DFT results

[DFT-r2SCAN] NiTi (R-3m) (remark: doubtful: it relaxed to a cell whose proportions differ from the given one's by over 8%): average volume per atom = 14 Å^3/atom; vs observed: NiTi (P21/m): volume = 13.68 Å³/atom (diffraction)